crystal, space group, system, theory, remark, calculated band gap E_g [eV], experiment
BeCd₅Te₆, P3m1, (112̄0)-plane biaxial strain: +2.4%, PBE0-1/3, -, 2.56, -
zincblende gallium(III) antimonide, -, -, HSE06 hybrid DFT, -, 0.62, "band gap 0.81 eV (zinc blende, 0 K, temperature-dependent photoluminescence)"
SSeZn₂, Pmn2₁, -, HSE06@PBE, -, 2.70, -
Cu3AgO4, Fmmm, -, DFT-LDA, -, 0.00, -
Cr₃N₄Nb₄W, Amm2, -0.5% axial strain in the [100] direction, HSE06 hybrid DFT, -, 0.00, -
Au4Sn2BiSb, I-4m2, -, AM05, -, 0.00, -
TiCuSi, P63/mmc, -, HSE06 hybrid DFT, -, 0.00, -
FeGa₂Ir₃, P4/mmm, (110)-plane biaxial strain: +2%, PBEsol+DMFT, -, 0.00, -
FeCl₃ (iron trichloride), -, two-dimensional structure, r2SCAN+rVV10, not the ground state, 1.23, -
Cu₃GePd₄, I4/mmm, "+2.4% biaxial strain in (001), no Poisson relaxation", DFT (PBEsol), -, 0.00, -
YTaO₄ (yttrium orthotantalate), P2₁, -, HSE06@PBE, -, 5.03, YTaO4 (phase not stated): optical gap 5.0 eV (luminescence excitation spectrum)
AgBaGeNaS₄, I4̄, in the unit cell of NaBaAgSnS₄, HSE06 hybrid DFT, -, 2.63, -
AgAl₄Co₂Ir, C2/m, C2/m ordered phase, HSE06 hybrid DFT, -, 0.00, -
As₂EuPt, Cmcm, -, r2SCAN meta-GGA, -, 0.00, -
CdO, Fm-3m, -, MVS, -, 0.35, "band gap 0.84 eV (100 K, thermoreflectance)"
GePb₆Si₅, P3m1, -, r2SCAN meta-GGA, -, 0.00, -